{"compound": "Y5SeP4", "space_group": "No. 166", "method": "HSE06 hybrid DFT", "computed bandgap [eV]": 0.0}
{"compound": "C6H6N4O2", "space_group": "P-1", "system": "-2% biaxial strain in the (100) plane", "method": "rVV10", "computed bandgap [eV]": 2.3}
{"compound": "Pb2H3Cl", "space_group": "P-3m1", "system": "on the lattice of Pb2H3Br", "method": "HSE06+BSE", "50th-percentile optical transition energy [eV]": 3.860}
{"compound": "FeCoPt4", "space_group": "P21/m", "method": "EAM (force field)", "K_0 [GPa]": 260}
{"compound": "1:2 ordered perovskite barium nickel niobate", "system": "ε_[11-20] = -0.75%, uniaxial", "measured": "unstrained Ba3NiNb2O9 (P-3m1): ordered moment = 1.81 μB (for Ni, 2 K, neutron powder diffraction)", "method": "r2SCAN meta-GGA", "largest local magnetic moment (spin contribution) [μ_B]": 1.685, "ΔE vs. the undeformed cell [meV per atom]": 0.601, "uniaxial tensile stress (negative in compression) [GPa]": -1.692}
{"compound": "Co2Pt2Ni3", "space_group": "No. 160", "method": "r2SCAN meta-GGA", "average DOS within approximately ±0.2 eV of the Fermi level [states/eV per atom]": 1.003, "spin polarization ratio near the Fermi energy [%]": -70.58, "largest local magnetic moment (spin contribution) [μ_B]": 1.973}
{"compound": "Ti8Rh", "space_group": "I4/mmm", "system": "at 12 GPa", "method": "GGA-PBEsol", "average volume per atom [Å3/atom]": 15}
{"compound": "MoRu", "space_group": "No. 166", "method": "r2SCAN meta-GGA", "formation enthalpy [eV per atom]": 0.2}
{"compound": "CaGeS2O8", "space_group": "No. 166", "method": "r2SCAN0", "computed minimum direct band gap [eV]": 6.290}
{"compound": "L21 NbNi2Sn", "measured": "Debye temperature = 206 K (calorimetric, low-temperature specific heat)", "method": "N12", "single-crystal elastic constant C44 [GPa]": 78.88, "Poisson's ratio (Voigt–Reuss–Hill average)": 0.381, "longitudinal wave velocity of the polycrystalline aggregate [km s⁻¹]": 5.104, "polycrystalline transverse sound velocity [km s⁻¹]": 2.240, "θ_D from elastic constants [K]": 309.9}
{"compound": "AgCu5", "space_group": "No. 189", "method": "GGA-PBEsol", "remark": "without LO-TO splitting", "top zone-centre optical mode [cm⁻¹]": 241}
{"compound": "SrNi2O6", "space_group": "No. 162", "method": "GGA-PBEsol", "formation enthalpy [eV per atom]": -1.1}
{"compound": "Ta2WMoN4", "space_group": "P3m1", "system": "at 2 GPa", "method": "TPSS", "average DOS within approximately ±0.2 eV of the Fermi level [states/eV per atom]": 0.302}
{"compound": "NbMo2Mn6Si3", "space_group": "C2/m", "method": "r2SCAN meta-GGA", "⟨d⟩ from the Nb site to its 8 NNs [Å]": 2.515}
{"compound": "FeIr3Ga2", "space_group": "No. 123", "system": "ε_biax = +1% in the (110) plane", "method": "GGA-PBEsol", "(110) out-of-plane strain [%]": -0.938}
{"compound": "Zr3Al2", "space_group": "P4/mbm", "system": "at 10 GPa", "method": "r2SCAN meta-GGA", "R(589 nm) [%]": 41.90, "refractive index at 589 nm": 2.779, "imaginary refractive index (589 nm)": 2.203, "refractive index at 193 nm": 1.558, "imaginary refractive index (193 nm)": 1.968}
{"compound": "Ga3Al3P4N2", "space_group": "No. 156", "system": "ε_biax = -2.4% in the (11-20) plane", "method": "PBE0", "computed minimum direct band gap [eV]": 1.382, "ΔE vs. the undeformed cell [meV per atom]": 15.25, "average in-plane stress (tensile positive) [GPa]": -6.012}
{"compound": "InGeTe3", "space_group": "P21/m", "method": "GGA-PBEsol", "average DOS within approximately ±0.2 eV of the Fermi level [states/eV per atom]": 0.359}
{"compound": "Ta3Nb4Co6", "space_group": "No. 166", "system": "ε_biax = +0.75% in the (0001) plane", "method": "r2SCAN meta-GGA", "(0001) out-of-plane strain [%]": -0.598}
{"compound": "Zr2TiV6Mn3", "space_group": "No. 71", "system": "ε_[001] = +1%, uniaxial", "method": "r2SCAN meta-GGA", "average DOS within approximately ±0.4 eV of the Fermi level [states/eV per atom]": 1.008, "ΔE vs. the undeformed cell [meV per atom]": 0.984, "uniaxial tensile stress (negative in compression) [GPa]": 2.101}
{"compound": "K2LiCuPbO4", "space_group": "No. 8", "method": "r2SCAN meta-GGA", "average volume per atom [Å3/atom]": 15}
{"compound": "CaCuBi", "space_group": "No. 186", "method": "HSE06 hybrid DFT", "remark": "doubtful", "computed bandgap [eV]": 0.2}
{"compound": "Yb3InN2", "space_group": "P63/mmc", "method": "PET-OMat-S (machine-learned potential)", "remark": "doubtful: it relaxed to a cell whose proportions differ from the given one's by over 8%", "frequency of the lowest Γ-point optical mode (negative values denote imaginary frequencies) [cm⁻¹]": 28.10}
{"compound": "Co3Rh5", "space_group": "No. 123", "system": "lattice fixed to that of Co3Pd5", "method": "TASK", "computed bandgap [eV]": 0.0}